Computed values

When BeSn2Si2O7 [P-421m, no. 113] is calculated with r2SCAN, the electronic contribution to the dielectric constant is 3.99, the min ω_opt(Γ) is 46 cm⁻¹ and the ω_max(Γ) with LO–TO splitting is 1079 cm⁻¹.

We ran r2SCAN on LaTaO4 [P2/c, no. 13] and found that its electronic contribution to the dielectric constant is 4.34, its min ω_opt(Γ) is 102 cm⁻¹ and its ω_max(Γ) with LO–TO splitting is 812 cm⁻¹. When LaTaO4 (monoclinic P21/c) is measured, the electronic permittivity is 4.63 (ceramic, 300 K, infrared reflectivity fit).

We ran r2SCAN on Nd2MgHfO6 [P21/c] and found that its electronic contribution to the dielectric constant is 4.22, its min ω_opt(Γ) is 80 cm⁻¹ and its ω_max(Γ) with LO–TO splitting is 693 cm⁻¹.

We ran HSE06, on the structure from r²SCAN on FeSi22O44(PO4) [P1, no. 1] and found that its electronic contribution to the dielectric constant is 2.39.

When ordered Ba0.5Ca0.5O [R-3m, no. 166] is calculated with r2SCAN, the electronic contribution to the dielectric constant is 3.84, the min ω_opt(Γ) is 99 cm⁻¹ and the ω_max(Γ) with LO–TO splitting is 489 cm⁻¹.

When ZnScGaTiO6 [P-1, no. 2] is calculated with r2SCAN, the electronic contribution to the dielectric constant is 4.36, the min ω_opt(Γ) is 96 cm⁻¹ and the ω_max(Γ) with LO–TO splitting is 804 cm⁻¹.

When Bi2GeTeO8 [P-1] is calculated with r2SCAN, the electronic contribution to the dielectric constant is 5.19, the min ω_opt(Γ) is 54 cm⁻¹ and the ω_max(Γ) with LO–TO splitting is 765 cm⁻¹.

When Y2HfO5 [P-1, no. 2] is calculated with r2SCAN, the electronic contribution to the dielectric constant is 4.02, the min ω_opt(Γ) is 68 cm⁻¹ and the ω_max(Γ) with LO–TO splitting is 727 cm⁻¹.

When BiAlO3 [R-3, no. 148] is calculated with r2SCAN, the electronic contribution to the dielectric constant is 3.80, the min ω_opt(Γ) is 108 cm⁻¹ and the ω_max(Γ) with LO–TO splitting is 778 cm⁻¹.

When Sc2HfO5 [C2/c, no. 15] is calculated with r2SCAN, the electronic contribution to the dielectric constant is 4.26, the min ω_opt(Γ) is 111 cm⁻¹ and the ω_max(Γ) with LO–TO splitting is 784 cm⁻¹.

When alpha-SrTa2O6 is calculated with HSE06, the electronic contribution to the dielectric constant is 4.18, the min ω_opt(Γ) is 42 cm⁻¹ and the ω_max(Γ) with LO–TO splitting is 926 cm⁻¹.

We ran HSE06 on Lu2Sc2GaAl3O12 [P-1] and found that its electronic contribution to the dielectric constant is 3.86, its min ω_opt(Γ) is 120 cm⁻¹ and its ω_max(Γ) with LO–TO splitting is 786 cm⁻¹.